DFT results

Within r2SCAN, VSe in P63/mmc, #194 (+1% (0001) biaxial strain) (remark: not the ground state) is found to have a cell length a of 3.827 Å, a c-axis lattice parameter of 6.153 Å, a calculated density of 5.529 g/cc, an average nearest-neighbor distance of 2.692 Å, a shortest V–neighbor distance in the first coordination shell of 2.692 Å and a first-shell V bond distance (max.) of 3.077 Å. In experiments on unstrained VSe (NiAs type, P63/mmc), a = 3.66, c = 5.95 Å (298 K).
PdPt2BiTe in P21/m, #11 was studied in PBEsol, where its cell volume per atom equals 20 Å³/atom.
Within PBEsol, CoIr2In3 in P-3m1 (remark: without LO-TO splitting) is found to have a highest phonon wavenumber at q = 0 (without LO–TO splitting) of 188 cm-1.
cubic double perovskite Ba2ZnWO6 was studied in PBEsol, where its E_form equals -2.6 eV per atom.
ZrRe2Pd9 in P4/mmm was studied in PET-OMat-S (machine-learned potential), where its cell volume per atom equals 16 Å³/atom.
C7H6ClNO4S in P-1, #2 (ε_[001] = -1%, uniaxial) was studied in PET-OMat-S+D3(BJ) (machine-learned potential), where its cell volume per atom equals 11 Å³/atom. When unstrained C7H6ClNO4S (P-1) is measured, the volume is 11.39 Å³/atom (298 K, diffraction).
Within HSE06, SnSiGe2 in Pmm2, #25 is found to have an E_form of 0.1 eV per atom.
Within PET-MAD-S 1.6 (machine-learned potential), Ba2Au6AlTl5 in Pm, #6 is found to have a Voigt–Reuss–Hill shear modulus of 15.18 GPa, a Hill-averaged Young's modulus of 40.99 GPa, a Poisson's ratio (Voigt–Reuss–Hill average) of 0.350, a longitudinal acoustic velocity (polycrystalline average) of 2.384 km/s, a transverse sound velocity v_t of the polycrystalline aggregate of 1.145 km/s and an elastic-constant Debye temperature T_D of 129.9 K.
MnCo2Ge in Fm-3m, #225 (+3% (001) biaxial strain) was studied in HSE06, where its magnetic moment per atom equals 1.6 Bohr magnetons per atom. In the lab, unstrained MnCo2Ge (Fm-3m) shows a saturation moment per atom of 1.27 μB (magnetisation measurement).
Sn4TeS7 in P3m1, #156 (-1.5% (0001) biaxial strain) was studied in LDA, where its cell volume per atom equals 23 Å³/atom.
Within PBEsol+SOC, FeRh2Al4 in I4/mmm, #139 is found to have an electronic DOS in a window of about ±0.2 eV centered on the Fermi energy of 0.406 states/eV per atom.
Within HSE06, Li2InScSSe3 in P1, #1 (at the lattice parameters of Li2InAlSSe3) (remark: doubtful) is found to have an orientationally averaged effective hole mass (harmonic average) of 0.933 m₀.